When N3 Ti2 Zr2 (C2/m, No. 12) is calculated with DFT-r2SCAN, the average volume per atom is 12.3 Å³/atom. We ran r2SCANh on Cd1 Mo1 N2 (P6_3mc, No. 186) and found that its average volume per atom is 11.8 Å³/atom. We ran r2SCAN+rVV10 on In4SnBi4 (I4/m) and found that its average volume per atom is 28.7 Å³/atom. Measurements on As2 S3 (P21/c) find a volume of 23.14 Å³/atom (diffraction). When As2 S3 (Pnma, No. 62) is calculated with HSE06+D3, the average volume per atom is 20.3 Å³/atom.